First-principles data

compound, symmetry, experimental value, method, remark, result
Ba, "Im-3m, cubic", "shear modulus 4.86 GPa, Young's modulus 12.4 GPa (BCC, 298 K), C11 12.6 GPa (single crystal), C12 8 GPa (single crystal), C44 9.5 GPa (300 K, inelastic neutron scattering)", revPBE, -, density of electronic states g(E) within roughly 0.4 eV on either side of the Fermi level 0.993 states/eV per atom; Hill-averaged shear modulus G_H 15.92 GPa; VRH Young's modulus 37.91 GPa; second-order elastic constant C11 38.48 GPa; second-order elastic constant C12 11.41 GPa; second-order elastic constant C44 17.74 GPa
bct Sn, "I4/mmm, tetragonal", -, DFT-PBEsol, "doubtful: the k-mesh, or the interpolation on it, may be too coarse", density of electronic states g(E) within roughly 0.4 eV on either side of the Fermi level 0.660 states/eV per atom